DFT results

Formula	Symmetry	System	measured	Functional	Remark	Result
Ge1 Ni1	No. 194	-	-	DFT-LDA	-	density of states within about 0.2 eV of the Fermi energy 0.448 states/eV per atom; mean Fermi velocity ⟨v$_{F}$⟩ 7.117 10⁵ m/s; relative energy E$_{rel}$ (reference: Pnma structure) 31.14 meV/atom
Mo1 S4 Sn1	No. 10	-	-	r²SCAN+rVV10	-	density of states within about 0.2 eV of the Fermi energy 0.388 states/eV per atom
rock-salt HfN	Fm-3m	-	-	DFT (PBEsol)	-	density of states within about 0.2 eV of the Fermi energy 0.313 states/eV per atom; mean Fermi velocity ⟨v$_{F}$⟩ 10.68 10⁵ m/s
Se	No. 221	-	-	r²SCAN+rVV10	-	density of states within about 0.2 eV of the Fermi energy 0.468 states/eV per atom; mean Fermi velocity ⟨v$_{F}$⟩ 16.52 10⁵ m/s; relative energy E$_{rel}$ (reference: P3221 structure) 206.8 meV/atom
Ti5CN4	R-3m	-	-	DFT (PBEsol)	-	density of states within about 0.2 eV of the Fermi energy 0.394 states/eV per atom
Au1 O2 V1	No. 166	-	-	PBE+U	-	density of states within about 0.2 eV of the Fermi energy 0.423 states/eV per atom; mean Fermi velocity ⟨v$_{F}$⟩ 3.579 10⁵ m/s; spin polarization ratio near the Fermi energy 88.44 %; largest single-site spin moment (m$_{max}$) 1.102 μB
C5 Si4 Ta1	No. 160	-	-	GFN1-xTB (tight binding)	-	density of states within about 0.2 eV of the Fermi energy 0.322 states/eV per atom
Al1 Cu2 Ni1	No. 225	at 6 GPa	-	DFT (PBEsol)	-	density of states within about 0.2 eV of the Fermi energy 0.391 states/eV per atom; mean Fermi velocity ⟨v$_{F}$⟩ 8.227 10⁵ m/s
Fe1 Ni6 Pt1	No. 25	+1% biaxial strain in the (001) plane	-	DFT (PBEsol)	-	density of states within about 0.2 eV of the Fermi energy 1.281 states/eV per atom; spin polarization ratio near the Fermi energy -69.56 %; largest single-site spin moment (m$_{max}$) 2.871 μB; strain-induced change in total energy 2.516 meV/atom; mean in-plane normal stress in the tension-positive convention 3.512 GPa
Co3 Fe4 Pt1	No. 229	-	-	DFT-LDA	-	density of states within about 0.2 eV of the Fermi energy 1.269 states/eV per atom; spin polarization ratio near the Fermi energy -74.33 %; largest single-site spin moment (m$_{max}$) 2.645 μB
Co1 Si1 Ti1	No. 189	+1% biaxial strain in the (0001) plane	-	DFT-LDA	-	density of states within about 0.2 eV of the Fermi energy 0.847 states/eV per atom
Co3 Fe1	No. 12	+1.2% biaxial strain in the (001) plane	-	DFT (PBEsol)	-	density of states within about 0.2 eV of the Fermi energy 0.959 states/eV per atom; mean Fermi velocity ⟨v$_{F}$⟩ 2.970 10⁵ m/s; spin polarization ratio near the Fermi energy -60.32 %; largest single-site spin moment (m$_{max}$) 2.475 μB; mean in-plane normal stress in the tension-positive convention 3.452 GPa
Ca1 O3 W1	No. 221	-	-	r2SCAN meta-GGA	-	density of states within about 0.2 eV of the Fermi energy 0.321 states/eV per atom; polycrystalline shear modulus in the Voigt-Reuss-Hill approximation 56.05 GPa; isotropic Young's modulus in the Voigt–Reuss–Hill (VRH) scheme 154.8 GPa; elastic stiffness c11 427.4 GPa; elastic stiffness c12 110.5 GPa; elastic stiffness c44 22.98 GPa
Cd1 Se1 Si1 Te2	-	free-standing 2D crystal	-	DFT (PBE)	doubtful	density of states within about 0.2 eV of the Fermi energy 0.370 states/eV per atom
C11b NbSi$_{2}$	-	+0.5% biaxial strain in the (001) plane	-	DFT-LDA	-	density of states within about 0.2 eV of the Fermi energy 0.322 states/eV per atom; mean Fermi velocity ⟨v$_{F}$⟩ 6.614 10⁵ m/s; strain-induced change in total energy 0.703 meV/atom; mean in-plane normal stress in the tension-positive convention 1.853 GPa
Si2Bi2O	I4/mmm	at 2 GPa	-	MS2	-	density of states within about 0.2 eV of the Fermi energy 0.357 states/eV per atom
Hf3 N2 Zr1	No. 38	-	-	DFT (PBE)	-	density of states within about 0.2 eV of the Fermi energy 0.429 states/eV per atom
Fe1 Ni1 Pt1	No. 156	-2% biaxial strain in the (0001) plane	-	DFT-LDA	-	density of states within about 0.2 eV of the Fermi energy 0.882 states/eV per atom; mean Fermi velocity ⟨v$_{F}$⟩ 3.887 10⁵ m/s; spin polarization ratio near the Fermi energy -45.81 %; largest single-site spin moment (m$_{max}$) 2.616 μB
Fe2CoNi	Pmmm	-	-	DFT (PBE)	-	density of states within about 0.2 eV of the Fermi energy 1.042 states/eV per atom; mean Fermi velocity ⟨v$_{F}$⟩ 2.920 10⁵ m/s; spin polarization ratio near the Fermi energy -41.18 %; largest single-site spin moment (m$_{max}$) 2.529 μB
ZrTi	Pm-3m	on the lattice of ZrRh	-	DFT (PBE)	-	density of states within about 0.2 eV of the Fermi energy 1.754 states/eV per atom; mean Fermi velocity ⟨v$_{F}$⟩ 3.606 10⁵ m/s
Al1 B2 Cr2	No. 65	-	-	DFT (PBEsol)	-	density of states within about 0.2 eV of the Fermi energy 0.475 states/eV per atom
C4 Nb1 Ta3	No. 12	+1% biaxial strain in the (001) plane	-	DFT-LDA	-	density of states within about 0.2 eV of the Fermi energy 0.332 states/eV per atom; strain-induced change in total energy 5.102 meV/atom; mean in-plane normal stress in the tension-positive convention 7.341 GPa
rutile-type RuO$_{2}$	-	-2.4% biaxial strain in the (001) plane	-	DFT (PBEsol)	-	density of states within about 0.2 eV of the Fermi energy 0.516 states/eV per atom; mean in-plane normal stress in the tension-positive convention -11.29 GPa
SbNbTe4	-	sheet, +1% uniaxial strain in its plane, at right angles to a shortest lattice vector	-	DFT (PBEsol)	-	density of states within about 0.2 eV of the Fermi energy 0.626 states/eV per atom; strain-induced change in total energy 0.491 meV/atom; σ$_{2D}$ (uniaxial, tensile positive) 0.381 N/m
hcp Mg	P63/mmc	-	-	PBE+D3(BJ)	-	density of states within about 0.2 eV of the Fermi energy 0.394 states/eV per atom; mean Fermi velocity ⟨v$_{F}$⟩ 9.557 10⁵ m/s
Co1 Cu1	No. 129	-	-	DFT (PBEsol)	-	density of states within about 0.2 eV of the Fermi energy 0.867 states/eV per atom; mean Fermi velocity ⟨v$_{F}$⟩ 3.469 10⁵ m/s; spin polarization ratio near the Fermi energy -65.73 %; largest single-site spin moment (m$_{max}$) 1.657 μB
Ag1 Cu3 Ni2 Sn2	No. 25	+1.5% uniaxial strain along [100], other dimensions held	-	vdW-DF-C09	-	density of states within about 0.2 eV of the Fermi energy 0.466 states/eV per atom
D022 TiAl$_{3}$	-	-	-	r2SCAN meta-GGA	-	density of states within about 0.2 eV of the Fermi energy 0.399 states/eV per atom; mean Fermi velocity ⟨v$_{F}$⟩ 5.044 10⁵ m/s
Co2 Ge1 Ni2 Si1	No. 187	-	-	DFT (PBE)	-	density of states within about 0.2 eV of the Fermi energy 0.703 states/eV per atom; spin polarization ratio near the Fermi energy -17.78 %; largest single-site spin moment (m$_{max}$) 0.349 μB
CaIn2Si2	P4mm	+2% biaxial strain in the (001) plane, other dimensions held	-	AM05	-	density of states within about 0.2 eV of the Fermi energy 0.199 states/eV per atom; strain-induced change in total energy 7.264 meV/atom; mean in-plane normal stress in the tension-positive convention 1.985 GPa
Ni	No. 225	-	ordered moment = 0.62 μB (for Ni, neutron scattering)	rSCAN	-	density of states within about 0.2 eV of the Fermi energy 1.293 states/eV per atom; mean Fermi velocity ⟨v$_{F}$⟩ 3.411 10⁵ m/s; spin polarization ratio near the Fermi energy -77.57 %; largest single-site spin moment (m$_{max}$) 0.724 μB
Se2 Ta1 Te2 W1	No. 187	+1.6% uniaxial strain along [1-100], other dimensions held	-	optB86b-vdW	-	density of states within about 0.2 eV of the Fermi energy 0.553 states/eV per atom; strain-induced change in total energy 2.724 meV/atom; uniaxial stress (+ tensile, − compressive) 2.258 GPa